| Crystal | Space group | System | Method | Remark | Result | measured |
|---|---|---|---|---|---|---|
| PbNb2O6 | C2/m | (001) in-plane biaxial strain of +3%, no out-of-plane cell relaxation | WC | - | calculated band gap Eg 2.7 eV | - |
| LuDyO4 | Cm | - | SevenNet-0 (machine-learned potential) | doubtful: it relaxed to a cell whose proportions differ from the given one's by over 8% | mean atomic volume 13 Å³/atom | - |
| Ba2Cu2STeSe | Cm | (001) in-plane biaxial strain of +2%, no out-of-plane cell relaxation | PBEsol | - | E(ε) − E(0) 6.879 meV/atom; half-trace of the in-plane stress tensor (compression negative) 2.104 GPa | - |
| ZrCo2P2 | P-3m1 | - | HSE06 | - | formation enthalpy -0.8 eV per atom | - |
| GaAl3N4 | Amm2 | -1.5% biaxial strain in the (001) plane | HSE06 | - | calculated band gap Eg 4.3 eV | Al0.75Ga0.25N (alloy, wurtzite, P63mc): band gap = 5.25 eV (film, 300 K, deep-UV photoluminescence) |
| In4GaAs3Sb2 | R3m | (11-20)-plane biaxial strain: +1.5% | r²SCAN | without LO-TO splitting | highest Γ-point phonon frequency 216 cm⁻¹ | - |
| ZrSi | Fm-3m | - | LDA | doubtful: it includes the strain energy of another functional's geometry | relative total energy (Cmcm phase taken as zero) 276.4 meV/atom | - |
| Ba2Hg3Ga | Pmm2 | - | r²SCAN | doubtful | DOS near EF (about ±0.2 eV) 0.531 states/eV per atom | - |